Computed values

Y3AuCu2 (P4/mmm) was studied in HSE12, where its theoretical band gap equals 0.00 eV.
Pb3ZnS2Te2 (R3m) was studied in r2SCAN, where its theoretical smallest direct gap equals 1.246 eV.
Within HSE06, B3AlNSb3 (R3m) is found to have a theoretical band gap of 0.00 eV.
Within r2SCAN, CsScS2 (R-3m) is found to have a formation energy of -1.97 eV per atom.
LuOsSi3 (I4mm) was studied in PBEsol, where its lowest optical phonon at the zone centre (negative if imaginary) equals 93.76 cm⁻¹.
KLiCu2Br4 (I222) (+1% uniaxial strain along [010], other dimensions held) was studied in CHGNet 0.3.0 (machine-learned potential), where its lowest optical phonon at the zone centre (negative if imaginary) equals -35.22 cm⁻¹.
MoCr2Al (Fm-3m) was studied in HSE06 (remark: doubtful), where its magnetic moment equals 0.75 μB per atom.
KHSe (R3m) was studied in PBEsol, where its static dielectric constant equals 6.2.
Within r2SCAN, Cd2SnGeAs4 (I-42m) is found to have a lattice constant a of 5.905 Å, a lattice constant c of 12.29 Å, a density of 5.545 g/cm³ and a mean distance to the nearest neighbour of 2.531 Å.
Hf4CoAg (P4/mmm) was studied in SevenNet-l3i5 (machine-learned potential), where its elastic constant C11 equals 167.2 GPa, its elastic constant C12 equals 102.3 GPa, its elastic constant C13 equals 113.5 GPa, its elastic constant C33 equals 169.8 GPa and its elastic constant C44 equals -40.18 GPa.
Within PET-OMAD-S (machine-learned potential), In3BN2P2 (P-4m2) (-0.75% biaxial strain parallel to (001)) is found to have an energy relative to the unstrained cell of 0.936 meV/atom and a mean in-plane stress, positive in tension of -1.190 GPa.
Ge3Si (P3m1) (+2% biaxial strain in the (0001) plane) was studied in Tersoff (force field), where its energy relative to the unstrained cell equals 10.15 meV/atom and its mean in-plane stress, positive in tension equals 3.588 GPa.
Within HSE06, cubic dicalcium stannide (under uniaxial strain of -2% in the [001] direction) is found to have a theoretical smallest direct gap of 1.147 eV. Experimentally, unstrained Ca2Sn (Pnma) has a band gap of 0.9 eV (298 K, from conductivity slope or optical absorption edge, not stated which).
Within PET-OMat-S (machine-learned potential), RuO2 (P42/mnm) (-2.25% biaxial strain in the (001) plane, other dimensions held) is found to have an energy relative to the unstrained cell of 19.17 meV/atom and a mean in-plane stress, positive in tension of -13.65 GPa.
Within LDA, titanium monoselenide (P63/mmc) (under uniaxial strain of -1% in the [0001] direction) is found to have a density of states within about 0.2 eV of the Fermi level of 0.631 states/eV per atom, a mean Fermi velocity of 2.366 10⁵ m/s, an energy relative to the unstrained cell of 1.562 meV/atom and a uniaxial stress, positive in tension of -1.845 GPa.
Within LDA, V5Ni (Cmmm) is found to have a volume of 12.1 Å³ per atom.
MgHg2ZnTe4 (Pmm2) was studied in PBEsol, where its transverse speed of sound in a polycrystal equals 1.529 km/s and its elastic Debye temperature equals 160.3 K.
In3AlP4 (I-42m) was studied in revPBE0, where its theoretical band gap equals 2.69 eV. When In3AlP4 (alloy, P63mc) is measured, the band gap is 2.05 eV (nanostructure, 300 K, cathodoluminescence).
Within r2SCAN+D4, GaAl3N3As (Pm) (+1.6% uniaxial strain along [100], other dimensions held) is found to have a density of states within about 0.2 eV of the Fermi level of 0.049 states/eV per atom, an energy relative to the unstrained cell of 2.924 meV/atom and a uniaxial stress, positive in tension of 4.528 GPa.
Within r2SCAN, CaF2-type platinum dialuminide is found to have a lowest optical phonon at the zone centre (negative if imaginary) of 237.9 cm⁻¹.
Within HSE06, LuBrI2 (P21/m) is found to have a theoretical band gap of 3.52 eV.
Within HSE06, β-Sn (I41/amd) (remark: without LO-TO splitting) is found to have a highest zone-center phonon of 127 cm⁻¹. Experiment gives it a highest zone-centre phonon of 125.1 cm⁻¹ (beta-Sn, body-centred tetragonal, 300 K, Raman scattering).
Sn3C (P-3m1) was studied in HSE06 (remark: without LO-TO splitting), where its highest zone-center phonon equals 590 cm⁻¹.
ZnHgSeTe (P3m1) (-1.5% biaxial strain parallel to (001)) was studied in Stillinger-Weber (force field) (remark: without LO-TO splitting), where its highest zone-center phonon equals 312 cm⁻¹.
MgLaAgAu (R3m) was studied in N12-SX, where its density of states within about 0.2 eV of the Fermi level equals 0.588 states/eV per atom and its mean Fermi velocity equals 6.397 10⁵ m/s.
Within PBEsol, Sc2GeO (P63/mmc) is found to have a theoretical band gap of 0.00 eV.
Within PBEsol, SrGaSn3 (I4mm) is found to have a lowest optical phonon at the zone centre (negative if imaginary) of 40.39 cm⁻¹.
Within PBEsol, MnCuZn6 (P4/mmm) ((001) in-plane biaxial strain of +2%, no out-of-plane cell relaxation) (remark: doubtful: it relaxed to a cell whose proportions differ from the given one's by over 8%; without LO-TO splitting) is found to have a highest zone-center phonon of 210 cm⁻¹.
cubic barium disilicide was studied in HSE06, where its volume equals 25.2 Å³ per atom. When BaSi2 (P-3m1) is measured, the volume is 25.20 Å³/atom (diffraction).
tristrontium silicate (I4/mcm) was studied in SevenNet-0+D3(BJ) (machine-learned potential), where its formation energy equals -3.11 eV per atom.
InGa5P3Sb3 (P3m1) was studied in PBEsol, where its lowest optical phonon at the zone centre (negative if imaginary) equals 24.69 cm⁻¹.
Zr2AlIn (Pmmm) was studied in PBEsol, where its bulk modulus equals 108 GPa.